Simulation summary

1. NbW₃RuC₅ (No. 156): rSCAN density of states N(E) averaged over approximately EF ± 0.2 eV 0.246 states/eV per atom
2. V₂S₅ (divanadium pentasulfide) (No. 11): rVV10 (remark: without LO-TO splitting) highest Γ-point phonon frequency 531 1/cm
3. OsHCl6 (C2/m), at 2 GPa: r²SCAN+D3(BJ) highest Γ-point phonon frequency of the simulation cell 1034 1/cm
4. In₂Sb (No. 12): SG4 density of states N(E) averaged over approximately EF ± 0.2 eV 0.499 states/eV per atom
5. Sn₅GeSi₃C (No. 8), (001)-plane biaxial strain: -1.5%: r²SCAN (remark: without LO-TO splitting) highest Γ-point phonon frequency 554 1/cm
6. SrPdP (No. 187): MACE-MPA-0 (machine-learned potential) C44 32.07 GPa, ν_VRH 0.302, speed of sound (longitudinal, polycrystalline) 4.660 km/s, aggregate shear-wave velocity VS 2.481 km/s, θD from the mean sound velocity 293.7 K
7. MgCdZnS₃ (No. 44): optPBE-vdW formation energy -1.09 eV per atom
8. Ga₄PAs₂Sb (No. 25): PET-MAD-S 1.6 (machine-learned potential) shear modulus (VRH average) 39.88 GPa, Hill Young's modulus EH 98.49 GPa, ν_VRH 0.235, Vickers hardness (empirical model) 6.022 GPa, speed of sound (longitudinal, polycrystalline) 4.734 km/s, aggregate shear-wave velocity VS 2.787 km/s
9. GeSe2 (I-42d), -3% biaxial strain in the (110) plane: PBEsol energy difference ΔE with respect to the unstrained lattice 5.493 meV atom⁻¹, average of the two in-plane principal stresses (tension taken as positive) -1.105 GPa
10. BaSrFe₂Rh₂P₄ (No. 21): PBEsol bulk modulus 99 GPa
11. NaLuO₂ (No. 194): r²SCAN+rVV10 atomic volume 13.1 Å³ per atom
12. high-temperature tetragonal niobium oxide phosphate, +1.6% (100) biaxial strain, out-of-plane dimension fixed: PBEsol (remark: without LO-TO splitting) highest Γ-point phonon frequency 1128 1/cm
13. Fr₂AgGaF₆ (No. 225): HSE06+BSE binding energy E_bind of the lowest momentum-direct exciton 2.079 eV, RI at 589 nm (incl. excitons) 1.646
14. monoclinic wolframite scandium niobate, +2% [001] uniaxial strain, lateral dimensions fixed: r²SCAN average nearest-neighbor distance 1.953 Å, shortest O–neighbor distance in the first coordination shell 1.888 Å, d_max from O to its first coordination shell 2.196 Å
15. NbVSe₅ (No. 5): r²SCAN computed Eg 0.00 eV
16. BaPb₃Se₄ (No. 65): HSE06 computed Eg 1.31 eV
17. Rb2Cu2HfS4 (C222), +1.5% uniaxial strain along [001]: PBEsol softest optical mode frequency at q = 0 (negative if unstable) 53.16 1/cm
18. Mo₅Ge₂Si₃ (No. 123): PBEsol bulk modulus 215 GPa
19. KRhTe2 (R-3m): PBEsol (remark: doubtful) mh* (harmonic average over directions) 0.554 m₀
20. Ti₃RuCN₃ (No. 160): PET-MAD-S 1.6 (machine-learned potential) atomic volume 10.0 Å³ per atom
21. TlBr2I (C2/m): rev-vdW-DF2 softest optical mode frequency at q = 0 (negative if unstable) 14.87 1/cm
22. Ca2LaTaO6 (R-3), -0.8% biaxial strain in the (0001) plane: HSE06+BSE (remark: doubtful) binding energy E_bind of the lowest momentum-direct exciton 0.975 eV, EX (lowest bright state) 4.769 eV, RI at 589 nm (incl. excitons) 2.150
23. Sn₂Te₂Se (No. 12): LDA atomic volume 28.3 Å³ per atom
24. high-pressure δ-vanadium(V) oxide, (010)-plane biaxial strain: +1.5%: r²SCAN (remark: without LO-TO splitting) highest Γ-point phonon frequency 962 1/cm [experimental value: unstrained V2O5 (Pmmn): highest zone-centre phonon 992 cm⁻¹ (Raman spectroscopy)]